| Compound | Space group | Case | Functional | Remark | Result | lab value |
|---|---|---|---|---|---|---|
| beta-PbO2 | P42/mnm | - | SCAN+rVV10 | - | V/N 14.0 Å³/atom | volume 13.88 Å³/atom (diffraction) |
| orthorhombic ZrCrSi4C6 | No. 25 | - | MACE-MPA-0 (machine-learned potential) | - | V/N 11.3 Å³/atom | - |
| orthorhombic V3C | No. 63 | - | DFT (PBEsol) | - | V/N 10.6 Å³/atom | - |
| monoclinic NbWS4 | No. 8 | - | DFT-LDA | doubtful: it includes the strain energy of another functional's geometry | formation energy per atom -1.13 eV per atom | - |
| monoclinic Mg2GaAl2 | No. 10 | - | PET-MAD-S 1.6 (machine-learned potential) | - | GH 14.71 GPa; Young's modulus E in the Hill approximation 40.44 GPa; Poisson's ratio (Hill) 0.375; vL (polycrystal) 4.872 km/s; polycrystalline transverse sound velocity 2.179 km/s; Debye temperature (elastic) 276.9 K | - |
| rhombohedral TiIrO3 | No. 166 | - | v2-sregTM | - | computed VBM–CBM gap 0.00 eV | - |
| Zr4GaSi | I422 | - | HSE06 hybrid DFT | without LO-TO splitting | highest optical phonon frequency at Γ 306 cm^-1 | - |
| Pd3RuTe6 | Cm | - | DFT (PBEsol) | - | ρ 8.546 g/cm³; average nearest-neighbor distance 2.653 angstrom; a 6.968 angstrom; unit-cell edge length b 4.020 angstrom; c-axis lattice parameter 16.62 angstrom; ∠(a, c) of the conventional cell 98.17 degrees | - |
| hexagonal CoIn8 | No. 189 | +1.5% biaxial strain in (0001), no Poisson relaxation | r2SCAN meta-GGA | - | average nearest-neighbor distance 2.830 angstrom; shortest In–X distance (X in the first shell) 2.734 angstrom; longest In–neighbour distance in the first coordination sphere 3.261 angstrom | - |
| tetragonal PbZnSe2 | No. 123 | - | DFT (PBEsol) | - | density of electronic states g(E) within roughly 0.2 eV on either side of the Fermi level 0.224 states/eV per atom; average electron speed at the Fermi level 7.203 10⁵ m/s | - |
| orthorhombic AlBN2 | No. 25 | at a pressure of 8 GPa | r2SCAN+rVV10 | - | V/N 9.4 Å³/atom | - |
| cubic LiTmNiSn | No. 216 | - | PET-OMat-S (machine-learned potential) | - | V/N 17.1 Å³/atom | - |
| trigonal NbV2Se4Te2 | No. 156 | - | rev-vdW-DF2 | - | net magnetic moment μ 0.26 μ_B/atom | - |
| orthorhombic Ba2CoAuN2 | No. 47 | - | PET-OMat-S (machine-learned potential) | - | incompressibility 80 GPa | - |
| hexagonal CoNiPd2 | No. 187 | - | SOGGA | - | net magnetic moment μ 0.82 μ_B/atom | - |
| ZrMnGe | I4/mmm | - | PBEsol+DMFT | - | largest long-lived d-shell local moment in the paramagnetic state 2.029 μ_B; maximum short-time (τ = 0) d-shell moment 2.705 μ_B | - |